Calculated properties

## Cu2WS2Se2 (Fmm2), nanosheet, 2 layers thick
rSCAN results
remark: doubtful
electron affinity: 4.0 eV

## SnMoS2Se2 (P3m1)
rSCAN results
density of states within about 0.4 eV of the Fermi level: 0.169 states/eV per atom

## GaAl2 (I4/mmm), (001)-oriented surface, 11.7 Å thick film
LDA results
remark: doubtful: it includes the strain energy of another functional's geometry
surface energy: 1.2 J/m²

## β-cobalt, (001)-oriented surface, 13.8 Å thick film
GGA-PBEsol results
work function: 4.8 eV
experimental value: Co (fcc, Fm-3m): work function = 5 eV

## GaSbP6 (R3m), (11-20)-oriented surface, 18.2 Å thick film
GGA-PBEsol results
work function: 4.9 eV

## FeCoB2 (Pmc21), (010)-oriented surface, 11.7 Å thick film
GGA-PBEsol results
surface energy: 3.5 J/m²

## MoSeTe (P3m1), nanosheet, 4 layers thick
PBE+D3(BJ) results
mean distance to the nearest neighbour: 2.594 Å
height between the outermost atoms: 23.15 Å
mean spacing of the layers: 6.524 Å

## Rb2PtI6 (Fm-3m), (111) surface, 19.3 Å film
HSE06@PBE results
calculated smallest direct gap: 1.313 eV
experimental value: bulk Rb2PtI6 (Fm-3m): optical gap = 1.33 eV (powder)